Computed values

With DFT (r2SCAN), we obtain for Mo2V2C3 (R3m) (P = 16 GPa) a volume of 10 A^3/atom.
Calculations on OsIn3 (P4_2/mnm) with DFT (r2SCAN) yield a volume of 23 A^3/atom.
Calculations on Ir8Li3ZnGe4 (I4/mmm) with DFT-PBEsol yield a volume of 13 A^3/atom.
Calculations on BaMoPO6 (P312) with PET-OMat-S (machine-learned potential) yield a volume of 14 A^3/atom.
With PET-MAD-S 1.6 (machine-learned potential), we obtain for CaYAg2Ga4 (Amm2) (uniaxial strain ∥ [100]: -3%) a volume of 19 A^3/atom.
Calculations on TiTaO4 (I4_1/a) (P = 20 GPa) with MACE-MPA-0 (machine-learned potential) yield a volume of 10 A^3/atom.
Calculations on La5TiSe4 (I4/m) with PET-OMat-S (machine-learned potential) yield a volume of 29 A^3/atom.
With rev-vdW-DF2, we obtain for NbMo3Se3Te5 (P3m1) a volume of 24 A^3/atom.
Calculations on rock-salt CdTe (Fm-3m) (+1.6% uniaxial strain along [001]) with hybrid DFT (HSE06) yield a volume of 28 A^3/atom. Experiment gives unstrained CdTe (F-43m) a volume of 34.01 Å³/atom (diffraction).
With DFT (r2SCAN), we obtain for Mg2Hg2SSe3 (R3m) a volume of 27 A^3/atom.
Calculations on NpSb2 (P4/nmm) with DFT (LDA) (remark: not the ground state) yield a volume of 25 A^3/atom.
Calculations on eta-AuSn4 (Ccce) (uniaxial strain ∥ [010]: +3%) with DFT (r2SCAN) yield a volume of 26 A^3/atom. In experiments on unstrained AuSn4 (Aea2), the volume is 24.84 Å³/atom (diffraction).
With rev-vdW-DF2, we obtain for HgSnSeTe (P6_3mc) a volume of 34 A^3/atom.
Calculations on tetragonal Heusler Rh2CoSb with SevenNet-l3i5 (machine-learned potential) yield a volume of 15 A^3/atom.
With GAM, we obtain for TiNbCo2Cu (Ama2) a volume of 14 A^3/atom.
Calculations on tetragonal YSi2 with DFT-PBEsol yield a volume of 19 A^3/atom. Measurements on YSi2 (P6/mmm) find a volume of 17.53 Å³/atom (diffraction).
With DFT-PBEsol, we obtain for CrRh5 (P4/mmm) (uniaxial strain ∥ [100]: +2.4%) a volume of 13 A^3/atom.
Calculations on Ba2HfO4 (I4/mmm) (+0.5% biaxial strain in the (110) plane) with DFT-PBEsol yield a volume of 16 A^3/atom.
With EAM (force field), we obtain for NiCu (P3m1) (P = 2 GPa) a volume of 11 A^3/atom.
Calculations on ferroelectric LiTaO3 (R3c) (+1% uniaxial strain along [1-100]) with DFT (r2SCAN) yield a volume of 11 A^3/atom. As measured, unstrained LiTaO3 (R3c) has a volume of 10.56 Å³/atom (diffraction).
With MACE-MPA-0 (machine-learned potential), we obtain for HfNiGe (P4/nmm) a volume of 16 A^3/atom.
Calculations on BeSe2 (Pnnm) with DFT (LDA) yield a volume of 17 A^3/atom.
With MACE-MPA-0 (machine-learned potential), we obtain for NdBiSbO4I (I4/mmm) a volume of 19 A^3/atom.
With DFT-PBEsol, we obtain for LuPt2Al2 (P4/nmm) (uniaxial strain ∥ [110]: -2%) a volume of 17 A^3/atom.